We ran r2SCAN+rVV10 on AgMg2InSe4 (Pmn21) and found that its volume is 26.8 A^3/atom.
When CaNi2Ge2 (I4/mmm) is calculated with DFT-PBEsol, the volume is 16.1 A^3/atom.
When tialite (Al2TiO5) is calculated with r2SCAN+rVV10, the volume is 10.1 A^3/atom.
When BaCaTe4 (P4/nbm) is calculated with hybrid DFT (HSE06), the volume is 35.0 A^3/atom.
We ran r2SCAN+rVV10 on Ba2SnTe3 (C2/c, no. 15) and found that its volume is 40.2 A^3/atom.
When Y2ThPd (Pnma, no. 62) is calculated with DFT (r2SCAN), the volume is 28.7 A^3/atom.
When orthorhombic Ag2Se is calculated with DFT (r2SCAN), the volume is 20.1 A^3/atom. Experiment gives it a volume of 19.86 Å³/atom (290 K, diffraction).
We ran DFT (r2SCAN) on LaLu3S6 (P2_1/m, no. 11) and found that its volume is 22.9 A^3/atom.